Simulation summary

AlZn₂AgSe₄ (I4̄, #82) | DD-RSH-CAM with spin-orbit coupling | theoretical band gap: 2.56 eV
MgCaBa₄Si₈B₄O₂₈ (Cm, #8) | PBE0 | theoretical band gap: 7.39 eV
ZrTi₇C₁₆O₄₈ (P1̄, #2) | r²SCANh | theoretical band gap: 3.28 eV
Sn₂MgCa₃O₈ (C2/c, #15) | HSE | theoretical band gap: 3.54 eV
SrMo₂O₁₁Se₂ (P1̄, #2) | HSE | theoretical band gap: 4.07 eV
Al₂Ti₅C₃ MAX phase | HSE | theoretical band gap: 0.00 eV
TlIn2GaTe4 (I222) | G0W0 with spin-orbit coupling | theoretical band gap: 0.67 eV
zirconium tungstate (C2/c, #15) | r²SCAN | theoretical band gap: 3.94 eV [measured: ZrW2O8 (P213): optical gap = 4.0 eV (at an unstated temperature)]
rhombohedral sodium metaniobate (R3c, #161) | G0W0 with spin-orbit coupling | theoretical band gap: 4.60 eV [measured: NaNbO3 (Pbcm): band gap = 3.48 eV]
Bi₃Te₂Se (P3̄m1, #164) | HSE | theoretical band gap: 0.00 eV
NaKS₂ (P6₃/mmc, #194) | DD-r²SCANH | theoretical band gap: 3.59 eV
GaFeMgO₄ (Imma, #74) | HSE | theoretical band gap: 3.65 eV
Ir₂La₄Cl (R3̄m, #166) | r²SCAN | theoretical band gap: 0.00 eV
Al₂MgSiN₄ (Pmn2₁, #31) | HSE | theoretical band gap: 5.66 eV
magnesium hafnate (R3c, #161) | r²SCAN+rVV10 | theoretical band gap: 5.88 eV
HgSrAs₂O₇ (P1̄, #2) | HSE | theoretical band gap: 3.20 eV
LaIn3S6 (P21/m) | HSE | theoretical band gap: 1.97 eV
aluminium monoselenide (P6₃/mmc, #194) | HSE | theoretical band gap: 1.81 eV
CuYOSe (P4/nmm, #129) | DD-r²SCANH with spin-orbit coupling | theoretical band gap: 2.67 eV [measured: optical gap = 2.58 eV (polycrystal, bulk)]
alpha-gallium germanium telluride | DD-r²SCANH with spin-orbit coupling | theoretical band gap: 0.86 eV
Mo₈O₁₅ (Pmm2, #25) | r²SCAN+U | theoretical band gap: 0.00 eV
InScN₂ (Pna2₁, #33) | HSE | theoretical band gap: 3.10 eV
Cd₂SrCl₆ (P3̄1m, #162) | HSE | theoretical band gap: 5.30 eV
Pb₂SrCl₆ (Pnma, #62) | HSE | theoretical band gap: 5.05 eV